HgO in P3221 / PBE+D3(BJ) / atomic volume 16.9 Å³/atom; vs measured: HgO (Imm2): volume = 16.13 Å³/atom (diffraction)
TaTiGe2 in Cmmm, #65 / PET-OMat-S (machine-learned potential) / lowest zone-center optical phonon frequency (negative if imaginary) -37.66 1/cm
wurtzite copper(I) iodide / PBE (remark: doubtful) / ε∞ (isotropic average) 6.228 / directionally averaged long-wavelength refractive index 2.496; vs measured: CuI (F-43m): electronic permittivity = 5.5 (optical dielectric constant); CuI (phase not stated): refractive index = 2.346 (at 589 nm, cubic form)
CuPtCo in P3m1, #156 / PET-OMat-S (machine-learned potential) / lowest zone-center optical phonon frequency (negative if imaginary) 88.43 1/cm
NbZrPb2O6 in Pmm2, #25 / PBE / E_f -2.23 eV/atom
Ge2Sc2Te5 in Cm, #8 / LDA / E_f -0.70 eV/atom
SnSiC2 in P63mc, -2.4% biaxial strain in the (0001) plane / PBEsol / atomic volume 12.6 Å³/atom
BiLa2FeO6 in R-3, #148, +1.6% uniaxial strain along [1-100] / MACE-MPA-0 (machine-learned potential) / E(ε) − E(0) 1.307 meV per atom / uniaxial stress (+ tensile, − compressive) 1.728 GPa
Mo2ZrN3 in P6322, #182, +2.4% biaxial strain in the (11-20) plane, other dimensions held / PBE / density of states within about 0.4 eV of the Fermi energy 0.415 states/eV per atom
Co3Fe3Mn2 in Pmm2, #25 / r²SCAN / magnetic moment per atom 2.38 μ_B/atom
MgGeO2 in P4mm, at 3 GPa / HSE06@PBE / calculated direct gap Eg,dir 2.397 eV
Ba3SnO4, sheet, +2% uniaxial strain along a shortest lattice vector / PW91 (remark: doubtful) / ionisation energy 3.44 eV
Lu2Ge2O5 in P-3m1, at 6 GPa / PET-MAD-S 1.6 (machine-learned potential) / atomic volume 13.1 Å³/atom
tin disulfide (SnS2), two-dimensional crystal, +3% biaxial strain in its plane / LDA (remark: without LO-TO splitting) / highest phonon wavenumber at q = 0 (without LO–TO splitting) 339 1/cm
Co2ZnGe in Fm-3m, #225, on the lattice of FeCo2Ge / SCAN (remark: doubtful) / near-EF spin polarization 20.69 %
gadolinium hexaboride (GdB6) in Pm-3m, #221 / PBEsol / a-axis lattice constant 4.089 Å / ρ 5.394 g/cm3 / mean nearest-neighbor separation 1.823 Å; vs measured: a = 4.106 Å (CaB6 type), density = 5.309 g/cm³
Al4Cu3Ni in Pmmm, #47, +3.6% uniaxial strain along [100] / PBEsol / a-axis lattice constant 2.997 Å / lattice parameter b 4.098 Å / length of lattice vector c 8.202 Å / ρ 5.890 g/cm3 / mean nearest-neighbor separation 2.516 Å / shortest Al–neighbor distance in the first coordination shell 2.486 Å
TaPbO3Se in Amm2, #38 / MACE-MPA-0 (machine-learned potential) / atomic volume 22.4 Å³/atom
In2PAs in P3m1 / LAK / calculated band gap Eg 0.73 eV
In2GaAl3N6 in P3m1, at 10 GPa / r²SCAN / lowest zone-center optical phonon frequency (negative if imaginary) 55.41 1/cm / ε∞ (isotropic average) 5.228 / directionally averaged long-wavelength refractive index 2.287
cassiterite (tin dioxide) / r2SCAN+D3(BJ)-ATM / lowest zone-center optical phonon frequency (negative if imaginary) 114.1 1/cm
PbCs2O3 in Cmc21, #36, +1% uniaxial strain along [001] / PET-MAD-S 1.6 (machine-learned potential) / atomic volume 22.8 Å³/atom
GeSi3 in R3m, #160 / GW (G₀W₀@PBEsol) / calculated direct gap Eg,dir 1.633 eV
bcc cobalt / PBEsol / ρ 9.256 g/cm3 / mean nearest-neighbor separation 2.395 Å / a-axis lattice constant 2.765 Å / mean distance between the cobalt site and the 8 closest atoms 2.395 Å; vs measured: a = 2.827 Å (bcc); Co (hexagonal, P63/mmc): density = 8.89 g/cm³ (293 K)
Co6FeMn in P4/mmm, #123 / PBEsol / E_f 0.07 eV/atom
hexagonal manganese telluride, +0.5% uniaxial strain along [1-100] / PBEsol (remark: doubtful) / density of states within about 0.2 eV of the Fermi energy 0.196 states/eV per atom
Sb2GaP2As in P3m1, #156 / PBE+D3(BJ) (remark: doubtful: it relaxed to a cell whose proportions differ from the given one's by over 8%) / atomic volume 27.1 Å³/atom
niobium diarsenide (NbAs2) in Pa-3, #205 / PBEsol / density of states within about 0.4 eV of the Fermi energy 1.209 states/eV per atom
molybdenum dioxide (MoO2) in Pbcn, #60, at 5 GPa / LDA (remark: doubtful: it includes the strain energy of another functional's geometry) / H − H_rutile -264.8 meV per atom
delta′-niobium nitride in P63/mmc, #194 / PBE / atomic volume 10.7 Å³/atom; vs measured: volume = 10.55 Å³/atom (diffraction)
CsCr2P2 in I4/mmm / r²SCAN / lowest zone-center optical phonon frequency (negative if imaginary) 60.29 1/cm
Ta4SeO, two-dimensional crystal / PBEsol / calculated band gap Eg 0.00 eV